Simulation summary

Calculations on VRuCoSi3 [R3m] with DFT-r2SCAN yield a near-Fermi-level density of states (DOS, window half-width ≈ 0.4 eV) of 0.553 states/eV per atom.
Calculations on Li_Ga in ZrTiZnGa [I-4m2] (20% Li) with DFT-r2SCAN yield a near-Fermi-level density of states (DOS, window half-width ≈ 0.4 eV) of 0.735 states/eV per atom.
With rVV10, we obtain for Sr_Zr in 1T-zirconium ditelluride (1 in 9) a ΔE_sub of 0.43 eV.
Calculations on Ti2CPb [C2/m] with PET-MAD-S 1.6 (machine-learned potential) yield a G_VRH of 74.45 GPa, a VRH-averaged elastic modulus E of 185.3 GPa, a Poisson's ratio (Voigt–Reuss–Hill average) of 0.244, a speed of sound (longitudinal, polycrystalline) of 5.149 km/s, a polycrystalline transverse sound velocity of 2.994 km/s and a Debye characteristic temperature from elastic data of 394.6 K.
Calculations on Zn_Cu⁰ (site 2 of 2) in Cu4ZnAl3 [Pmma] (32-atom cell, from the pure elements) with PET-OMat-S (machine-learned potential) yield an E_form of 0.58 eV.
With optPBE-vdW, we obtain for Cl_F (site 3 of 3) in TiGaF5 [C2/c] (1 in 20) a theoretical maximum gap around the Fermi energy of 1.387 eV and a theoretical ε(lowest unoccupied) − ε(highest occupied) of 1.387 eV.
Calculations on wolframite-type nickel molybdate with r2SCAN+rVV10 (remark: not the ground state) yield a max. atomic spin moment m_s of 1.649 μ_B. Experiment gives NiMoO4 (C2/m) an ordered moment of 1.62 μB (for Ni, 1.5 K, neutron powder diffraction).
Calculations on a (110) slab of Rb2RhCo2S4 [Fmmm] (9.8 Å film) with DFT-PBEsol yield a surface energy of 0.88 J/m².
With DFT-PBEsol, we obtain for Ta5Ga3 [I4/mcm] a formation energy from the elements of -0.29 eV atom⁻¹. In the lab, it shows a formation enthalpy of -226.4 kJ/mol, or -0.2933 eV/atom (powder, direct synthesis calorimetry at 1373 K).
With MVS, we obtain for neutral antisite vanadium on the gold sublattice in V2NiAu [P4/mmm] (32-atom cell) a near-Fermi-level density of states (DOS, window half-width ≈ 0.4 eV) of 1.078 states/eV per atom.
With DFT-r2SCAN, we obtain for TiNbGaC [P6_3mc] a formation energy from the elements of -0.79 eV atom⁻¹.
With DFT-r2SCAN, we obtain for Mn_Ni (next to 1 Ge, 3 Ni, 6 Ru and 4 Si) in Ru2Ni5Ge2Si2 [P3m1] (1 in 15) (remark: doubtful) a ΔE_sub of 0.25 eV.